Simulation summary

GW (G0W0 from PBE) predicts that ScAl3O6 in P-3m1 (-1% biaxial strain in the (0001) plane) has a theoretical smallest direct gap of 6.663 eV.
PBEsol gives MgSb2 in No. 38 a volume of 25.7 Å³ per atom.
PBE gives Sn8CuAu in No. 21 (under biaxial strain of +0.5% in the (001) plane) a density of states within about 0.2 eV of the Fermi level of 0.449 states/eV per atom and an energy relative to the unstrained cell of 0.163 meV/atom.
PBE gives Zr2PbBaO6 in No. 25 (under biaxial strain of +1.5% in the (100) plane) an electron effective mass of 0.71 electron masses.
r²SCAN predicts that TaV4WC6 in P-6 has a volume of 9.9 Å³ per atom.
LDA gives Al4P3As in Amm2 (+1.2% uniaxial strain along [010]) a hole mass (harmonic mean over directions) of 0.317 m_e.
LDA predicts that ZnSnO2 in No. 99 (remark: doubtful: it includes the strain energy of another functional's geometry) has a formation energy of -1.41 eV per atom.
Stillinger-Weber (force field) predicts that Hg4ZnTe5 in I-4m2 (+0.75% biaxial strain in the (110) plane) has a volume of 32.7 Å³ per atom.
PBE gives SnGaBaH in No. 156 (in the unit cell of SrGaSnH) a lowest optical phonon at the zone centre (negative if imaginary) of 101.9 cm⁻¹.
r²SCAN predicts that In3GaAs4 in R3m (+1.6% biaxial strain in the (0001) plane) has a lowest optical phonon at the zone centre (negative if imaginary) of 38.06 cm⁻¹.
PBEsol gives CsCl-type nickel monoaluminide (remark: doubtful: it includes the strain energy of another functional's geometry) a formation energy of -0.68 eV per atom. Measurements on it find a formation enthalpy of -28.3 kcal/mol, or -0.614 eV/atom (CsCl type, 298 K).
SCAN predicts that TlMo6Te8 in No. 148 (remark: doubtful: it includes the strain energy of another functional's geometry) has a formation energy of -0.25 eV per atom.
HSEsol predicts that a free-standing 2D crystal of SnHfSe4 has a work function of 6.27 eV.
r²SCAN predicts that a free-standing 2D crystal of SnSSe has an ionization energy of 6.44 eV.
PET-MAD-S 1.6+D3(BJ) (machine-learned potential) gives ZrHfGeSiO8 in No. 82 (+2.25% strain applied along the [100] axis) an energy relative to the unstrained cell of 4.945 meV/atom and a uniaxial stress, positive in tension of 7.093 GPa.
LDA predicts that spinel trinickel tetrasulfide has a volume of 14.2 Å³ per atom. In experiments on Ni3S4 (Fd-3m), the volume is 16.05 Å³/atom (diffraction).